Computed values

crystal  space group  system  method  remark  calculated electronic band gap [eV]  lab value
Li5Mn  #65  -  r2SCAN+rVV10  not the ground state  0.00  -
CdBi3N  Pm-3m  -  DFT-r2SCAN  -  0.00  -
ZnSnSe2  #186  -  DFT-HSE06  -  0.72  -
NaCl-type BaO  -  +2.4% uniaxial strain along [001], other dimensions held  rev-vdW-DF2  -  2.05  unstrained BaO (Fm-3m): band gap 3.95 eV